Computed values

When Ru1 Si1 Sm1 (No. 129) is calculated with LDA, the magnetic moment per atom is 2.06 μ_B/atom. Measurements on it find a saturation moment per atom of 0.05 μB (magnetization). When N2 Sc1 Y1 (No. 123) is calculated with PBEsol, the wavenumber of the lowest-lying optical phonon at the Brillouin zone centre (negative if imaginary) is -145.0 cm^-1. When C1 Lu1 Re2 Si1 (No. 63) is calculated with PW91 (remark: doubtful: it includes the strain energy of another functional's geometry), the formation energy per atom is -0.46 eV/atom. We ran WC on LiMnF3 (Pm-3m) and found that its magnetic moment per atom is 0.00 μ_B/atom. We ran PBEsol on Co2 Cu3 Ni3 (No. 99) (+2% (110) biaxial strain, out-of-plane dimension fixed) (remark: doubtful) and found that its DOS within ~0.2 eV of E_F is 1.085 states/eV per atom, its maximum site-projected spin moment is 1.642 μ_B and its strain energy is 10.56 meV atom⁻¹. When a freestanding sheet of Se2 Sn1 Te2 Ti1 is calculated with PBEsol, the vacuum work function is 5.16 eV. We ran PBE on Bi1 Li3 (No. 194) (uniaxial ε_[0001] = -2.4%, ε_⊥ = 0) (remark: doubtful) and found that its direction-averaged optical dielectric constant is 10.10 and its polarization-averaged long-wavelength refractive index is 3.179. We ran PBEsol on fluorite-type BaCl₂ (uniaxial strain ∥ [001]: +1%) and found that its wavenumber of the lowest-lying optical phonon at the Brillouin zone centre (negative if imaginary) is 129.4 cm^-1 and its direction-averaged optical dielectric constant is 3.023. When CsCl-type VFe is calculated with LDA, the cell volume per atom is 11.1 Å³/atom. When it is measured, the volume is 12.32 Å³/atom (diffraction). We ran PBEsol on defect chalcopyrite CdIn₂Te₄ (No. 82) and found that its wavenumber of the lowest-lying optical phonon at the Brillouin zone centre (negative if imaginary) is 45.19 cm^-1. When B6 La1 (No. 221) is calculated with optB88-vdW, the DOS within ~0.2 eV of E_F is 0.122 states/eV per atom. We ran PBE on LiNbO3 (C2/m) (+1% biaxial strain in the (001) plane, other dimensions held) and found that its m_h* (harmonic average over directions) is 1.566 m₀. We ran PBE on C2 Cr1 Mo1 (No. 164) and found that its cell volume per atom is 9.5 Å³/atom. We ran PBE on Ge4 S1 Se3 (No. 9) and found that its theoretical bandgap energy is 0.72 eV. In experiments on GeS0.25Se0.75 (alloy, Pnma), the band gap is 1.27 eV (nanostructure, diffuse reflectance). When K1 La1 O6 Ti2 (No. 38) (ε_biax = +0.5% in the (001) plane) is calculated with HSE06, the theoretical bandgap energy is 3.35 eV. We ran PBE on Ga1 P1 (remark: without LO-TO splitting) and found that its maximum zone-center phonon frequency (no LO-TO splitting) is 343 cm^-1. When it is measured, the highest zone-centre phonon is 365 cm⁻¹ (zincblende, quoted experimental phonon frequency). We ran SevenNet-l3i5 (machine-learned potential) on Ti3TaCo8 (R3m) (remark: without LO-TO splitting) and found that its maximum zone-center phonon frequency (no LO-TO splitting) is 337 cm^-1. We ran revPBE on a sheet of VOBr and found that its DOS within ~0.2 eV of E_F is 0.834 states/eV per atom, its DOS spin polarization near E_F is 100 %, its mean in-plane stiffness (2D Young's modulus) is 76.65 N/m and its maximum site-projected spin moment is 1.960 μ_B. We ran vdW-DF2 on Nb1 O4 Sn1 (No. 65) (at 9 gigapascals) and found that its DOS within ~0.2 eV of E_F is 0.277 states/eV per atom. We ran HSE06@PBE on Na1 O3 Sb1 (No. 127) and found that its theoretical bandgap energy is 2.03 eV. As measured, Na1 O3 Sb1 (ilmenite, R-3) has a band gap of 3.6 eV. We ran PBEsol on BaC2 (I4/mmm) (on the lattice of SrC2) and found that its wavenumber of the lowest-lying optical phonon at the Brillouin zone centre (negative if imaginary) is 59.98 cm^-1, its direction-averaged optical dielectric constant is 4.147 and its polarization-averaged long-wavelength refractive index is 2.037. We ran PET-OMAD-S (machine-learned potential) on Hg1 Pd1 (No. 198) and found that its cell volume per atom is 17.5 Å³/atom. Measurements on Hg1 Pd1 (P4/mmm) find a volume of 16.95 Å³/atom (diffraction). We ran r²SCAN on epsilon-FeSi (No. 198) (remark: without LO-TO splitting) and found that its maximum zone-center phonon frequency (no LO-TO splitting) is 489 cm^-1. As measured, FeSi (P213) has a highest zone-centre phonon of 466 cm⁻¹ (cubic, single crystal, 20 K, infrared reflectivity with Kramers-Kronig analysis). We ran LDA on Br1 Ca2 P1 (No. 187) and found that its Hill-averaged shear modulus G_H is 11.78 GPa, its Hill Young's modulus E_H is 32.16 GPa, its elastic modulus C11 is 49.88 GPa, its elastic modulus C12 is 45.98 GPa and its elastic modulus C13 is 9.61 GPa.